We ran r2SCAN on K4 O3 Pd2 S3 (Cm) (remark: doubtful) and found that its CBM effective mass is 3.32 m_0.

When the Sr-Au-In-Ag compound Sr4Au4In3Ag (P1) is calculated with PBEsol, the E_form is -0.59 eV per atom.

We ran r2SCAN on zirconium platinum silicide (Zr2PtSi2) (Immm) and found that its lattice parameter a is 3.797 Å, its unit cell dimension b is 5.391 Å, its lattice parameter c is 8.268 Å, its density is 8.512 g/cm^3 and its average nearest-neighbour interatomic distance is 2.551 Å.

When tantalum silicide (Ta2Si) (P-3m1) (-2% (10-10) biaxial strain) is calculated with mBEEF, the computed electronic band gap is 0.00 eV. Experimentally, unstrained Ta2Si (I4/mcm) has a band gap of 0 eV (metallic, no gap).

When the Mg-Ni-Pd compound Mg2NiPd (Fm-3m) (constrained to the Mg2NiCu lattice) is calculated with vdW-DF-C09, the magnetization M is 0.00 Bohr magnetons per atom.

We ran r2SCAN on magnesium osmium oxide (MgOsO4) (P2/c) and found that its mean density of states in a window of roughly ±0.4 eV centred on E_F is 0.539 states/eV per atom and its maximum phonon frequency at Γ (simulation cell) is 849.5 1/cm.

When Al1 As1 Ga2 Sb2 (I-4m2) is calculated with WC (remark: doubtful: it includes the strain energy of another functional's geometry), the E_form is 0.00 eV per atom.

When chromium chloride (CrCl3) (R-3c) is calculated with PBEsol (remark: without LO-TO splitting), the highest phonon wavenumber at q = 0 (without LO–TO splitting) is 334 1/cm.

We ran r2SCAN on As2 C1 N1 Ti4 (P-3m1) and found that its room-temperature resistivity is 38.6 μΩ cm.

We ran HSE06 on IrNiSn4 (P4/mmm) (on the lattice of CoNiSn4) and found that its mean density of states in a window of roughly ±0.2 eV centred on E_F is 0.229 states/eV per atom.

When the Sc-Zn-Cd compound Sc3Zn2Cd (P4/mmm) is calculated with r2SCAN, the out-of-plane (c-axis) ρλ product is 13.26 10⁻¹⁶ Ω m².

We ran HSE03 on La1 O1 P1 Zn1 (R-3m) (under uniaxial strain of -4.5% in the [11-20] direction) and found that its computed electronic band gap is 1.54 eV. Experiment gives unstrained La1 O1 P1 Zn1 (phase not stated) an optical gap of 1.7 eV (direct allowed; weak absorption tail below 3 eV, assigned with bulk data and calculations, optical absorption).

When B1 Ga1 N2 (Pmc21) is calculated with PET-MAD-S 1.6 (machine-learned potential), the V/N is 8.3 Å³/atom.

When As1 Br1 Cl2 (P1) is calculated with AFQMC, the cohesive energy (E_coh) is 2.447 eV per atom.

We ran PBEsol0 on ordered Ge0.5Si0.5O2 (Cmmm) and found that its computed E_g^dir is 5.951 eV.

When copper magnesium tin sulfide (Cu2MgSnS4) (I-4) is calculated with HISS, the computed E_g^dir is 1.911 eV. Measurements on Cu2MgSnS4 (I-4) find a band gap of 1.55 eV (film, optical absorption).